Calculated properties

r2SCAN predicts that ScInLi₂SSe₃ [P1] has a hole mass (harmonic mean over directions) of 1.169 m_e.
MACE-MPA-0 (machine-learned potential) gives CoSr₂Ge [R3m] a formation energy of -0.2 eV/atom.
LDA+U+SOC gives VKS₂O₈ [C2/m] a calculated band gap of 1.2 eV.
r2SCAN gives orthorhombic tridymite (silicon(IV) oxide) [C222₁] (remark: doubtful) a hole mass (harmonic mean over directions) of 2.369 m_e.
r2SCAN gives ordered Ta₀.₇₅Nb₀.₂₅Al₃ [Im-3m] a reflectance at 589 nm of 62.34 %, a refractive index at 589 nm of 1.471, an extinction coefficient at 589 nm of 3.086, a refractive index at 193 nm of 1.719 and an extinction coefficient at 193 nm of 3.087.
rev-vdW-DF2 predicts that caesium auride (CsAu) [Pm-3m] (at 8 GPa) has a hole mass (harmonic mean over directions) of 0.046 m_e.
PBEsol predicts that Co5Al6 [Immm] (+1.6% uniaxial strain along [100]) has a volume of 12 Å³/atom.
PBEsol gives MnRu3Ga4 [P4/mmm] (on the lattice of MnFe3Ga4) a density of states within about 0.2 eV of the Fermi level of 0.681 states/eV per atom, a spin polarisation near the Fermi level of -14.39 %, a shear modulus (Hill average) of 134.5 GPa, a Young's modulus (Hill average) of 355.0 GPa, an elastic constant C11 of 454.0 GPa and an elastic constant C12 of 253.2 GPa.
PBEsol predicts that ordered Mg₀.₅Hg₀.₅S₀.₈₇₅Se₀.₁₂₅ [P3m1] has a volume of 24 Å³/atom.
r2SCAN predicts that potassium hexafluoroiridate(IV) (K₂IrF₆) [P-3m1] has a volume of 15 Å³/atom. As measured, it has a volume of 15.00 Å³/atom (diffraction).
LDA+SOC gives zinc-blende gallium(III) antimonide (-0.8% biaxial strain in the (001) plane) a calculated band gap of 0.0 eV. Experimentally, unstrained GaSb (F-43m) has a band gap of 0.67 eV (direct).
HSE06 predicts that A15 Nb3Ge [Pm-3n] (-1.5% biaxial strain in the (111) plane, other dimensions held) (remark: doubtful: the cells may differ in a second way, such as a distortion that only some of them made, so their differences needn't come from the stated change) has a density of states within about 0.2 eV of the Fermi level of 0.965 states/eV per atom.